Simulation summary

formula	space group	system	theory	result	lab value
Sr14(O2)15	#2	-	r2SCAN	density 4.39 g/cm^3; E_compound − E_competing phases 28 meV/atom; crystal binding energy relative to isolated atoms 4.48 eV atom⁻¹	-
HfNiGe	#62	-	r2SCAN	E_f -0.77 eV atom⁻¹	-
Ra2Sr(O2)3	#71	-	HSE06	calculated E_g^dir 4.07 eV; calculated E_g^SOC 4.08 eV; density 7.04 g/cm^3; E_compound − E_competing phases 31 meV/atom	-
Mn4Al11	#2	nonmagnetic calculation	r2SCAN	density 4.19 g/cm^3; crystal binding energy relative to isolated atoms 3.66 eV atom⁻¹; electronic DOS g(E_F) 0.427 per eV per atom	-
MnF3	C2/c	-	r2SCAN+U	largest atom-resolved magnetic moment 3.31 Bohr magnetons; saturation magnetisation μ_0M_s 0.92 T; energy of the lowest non-ferromagnetic order relative to the ferromagnetic state 9 meV per magnetic atom	ordered moment 4 μB (monoclinic, for Mn, 4.2 K)
CoNi3Zn2Al2	#123	-	r2SCAN	B_0 177 GPa	-
TaMo2O6	#102	-	r2SCAN+U	E_f -2.48 eV atom⁻¹	-
Ba2CoPtO6	#12	-	r2SCAN+U	largest atom-resolved magnetic moment 0.92 Bohr magnetons; saturation magnetisation μ_0M_s 0.00 T; energy of the lowest non-ferromagnetic order relative to the ferromagnetic state -4.1 meV per magnetic atom	-
ordered Cs1.75Na1.25CeF6	#8	-	r2SCAN+U	volume 19.4 Å³/atom	-
MoRhGe	#189	-	r2SCAN	volume 14.9 Å³/atom	-
Mn2CrSi	#225	-	PBE	E_f -0.30 eV atom⁻¹	-
α-Bi2O3	P21/c	-	r2SCAN	calculated E_g^dir 2.97 eV	Bi2O3 (β, tetragonal, P-421c): band gap 2.58 eV
Cu4FeGe2S7	#5	-	r2SCAN	density 4.40 g/cm^3; E_compound − E_competing phases 0 meV/atom; crystal binding energy relative to isolated atoms 3.93 eV atom⁻¹	density 4.35 g/cm³ (monoclinic, X-ray density)
K5AuAs2	#194	-	PBE	density 3.17 g/cm^3; E_compound − E_competing phases -23 meV/atom; crystal binding energy relative to isolated atoms 2.12 eV atom⁻¹	-
Eu2BeGe3	P6/mmm	-	r2SCAN	magnetic moment 0.00 Bohr magnetons per atom	-
La2Pt2Sb	#65	-	r2SCAN	magnetic moment 0.00 Bohr magnetons per atom	-
AgCrS2	R3m	-	r2SCAN	calculated electronic band gap 1.44 eV	-
LaInS2	#166	-	r2SCAN+rVV10	magnetic moment 0.00 Bohr magnetons per atom	-
ordered CsI0.75Cl0.25	#123	-	r2SCAN+rVV10	volume 43.5 Å³/atom	-
SrAuBi	#187	-	r2SCAN	B_0 46 GPa	-
Dy3Ir3Sb2	#63	-	PBE	density 12.54 g/cm^3; E_compound − E_competing phases 162 meV/atom; electronic DOS g(E_F) 0.56 per eV per atom	-
Ce3PbP	Pm-3m	-	PBE	volume 31.2 Å³/atom	-
Cr2Te3	#163	-	PBE	largest atom-resolved magnetic moment 3.14 Bohr magnetons; saturation magnetisation μ_0M_s 0.56 T; Fermi-level spin polarization magnitude 83 %; energy of the lowest non-ferromagnetic order relative to the ferromagnetic state 7 meV per magnetic atom	ordered moment 2.6 μB (trigonal, Cr-deficient NiAs-type, for Cr, neutron diffraction), net moment 0.8 μB/atom (from magnetisation measurements)
Ba2CoSbO6	#15	-	r2SCAN+U	magnetic moment 0.00 Bohr magnetons per atom	-
K2AgVS4	Fddd	no spin	r2SCAN+rVV10	E_f -1.11 eV atom⁻¹	-
Sr2CdP2	#36	-	HSEsol	calculated electronic band gap 1.61 eV	-
Sr3CaMnO5	#12	-	r2SCAN+U	volume 15.2 Å³/atom	-
Ba3AgGaGeO8	#8	-	r2SCAN+U	magnetic moment 0.00 Bohr magnetons per atom	-
Cs3VS4	#36	-	PBE	calculated electronic band gap 1.89 eV	-
GeS2	#26	-	PBE	E_f -0.29 eV atom⁻¹	GeS2 (phase not stated): formation enthalpy -125.4 kJ/mol (298 K)
KVO3	#46	-	r2SCAN+rVV10	volume 15.7 Å³/atom	KVO3 (Pbcm): volume 15.87 Å³/atom (diffraction)
Fe(IO3)3	#148	-	r2SCAN+rVV10	magnetic moment 0.00 Bohr magnetons per atom	-